monoclinic CoFe4Ni4Pt [Pm], +4.5% biaxial strain in the (001) plane by GGA-PBE → DOS near EF (about ±0.2 eV) 0.982 states/eV per atom, spin polarization near EF -63.58 %, highest spin magnetic moment among all atomic sites 2.888 μ_B, energy relative to the unstrained structure 48.21 meV/atom, average in-plane normal stress (+ tensile, − compressive) 12.58 GPa
rhombohedral ordered AlAs0.5Sb0.5 [R3m], +2.4% shear strain between [0001] and [1-100] by GGA-PBE → energy relative to the unstrained structure 1.396 meV/atom, shear stress 0.691 GPa
cubic Br4CuNa3 [P-43m] by PW91 → softest optical mode frequency at q = 0 (negative if unstable) -34.88 cm-1
hexagonal MoSe4Sn [P-6m2], +2.25% biaxial strain in the (0001) plane by LDA (VWN) → DOS near EF (about ±0.2 eV) 0.313 states/eV per atom
trigonal Nd2O2Se [P-3m1], +2% biaxial strain in the (0001) plane, other dimensions held by GGA-PBE → highest spin magnetic moment among all atomic sites 2.830 μ_B, average in-plane normal stress (+ tensile, − compressive) 3.889 GPa
SnCl4 [P2/c] by PET-OMat-S+D3(BJ) (machine-learned potential) → cell volume per atom 27.3 Å^3/atom
orthorhombic ordered Ga0.25Al0.75As [Pmm2] by GGA-PBEsol → bulk modulus B0 72 GPa
InScN2 [P-4m2] by PET-OMAD-S (machine-learned potential) → bulk modulus B0 136 GPa
cubic Ru [Fm-3m] by GFN1-xTB (tight binding) → vL (polycrystal) 5.880 km/s, speed of sound (shear waves, polycrystal) 3.535 km/s, θD^el 482.4 K; vs experiment: Ru (P63/mmc): longitudinal speed of sound 6530 m/s, Debye temperature 555 K (compiled low-temperature limit); Ru (hcp, P63/mmc): transverse speed of sound 3740 m/s
orthorhombic Co2Ge [Pnma] by PET-OMat-S (machine-learned potential) → formation energy from the elements -0.15 eV atom⁻¹
Pt2Si [P-62m], +3% uniaxial strain along [1-100], other dimensions held by GGA-PBEsol → DOS near EF (about ±0.2 eV) 0.201 states/eV per atom, energy relative to the unstrained structure 10.13 meV/atom, tension-positive uniaxial stress 7.258 GPa
tetragonal ordered BaTi0.5Zr0.5O3 [P4/mmm], -1% uniaxial strain along [100] by PBEsol+U → calculated E_gap 2.45 eV; vs experiment: unstrained BaTi0.5Zr0.5O3 (alloy, Pm-3m): band gap 3.3 eV (diffuse reflectance)
tetragonal ClOY by GW (G₀W₀@PBEsol) → calculated smallest direct gap 6.859 eV
rhombohedral ordered InAl0.5Ga0.5O3 [R3], +2% biaxial strain in the (0001) plane by GGA-PBEsol → unit-cell edge length a 5.313 Å, unit-cell parameter c 13.38 Å, ρ_calc 6.432 g/cc, average nearest-neighbour interatomic distance 1.978 Å, smallest first-neighbour distance of gallium 1.966 Å, longest Ga bond length in the first coordination shell 2.116 Å
Al by revPBE+D3(BJ) → cell volume per atom 15.1 Å^3/atom; vs experiment: volume 16.41 Å³/atom (diffraction)
monoclinic Ga2InN3 [Cm] by GFN1-xTB (tight binding) → cell volume per atom 14.3 Å^3/atom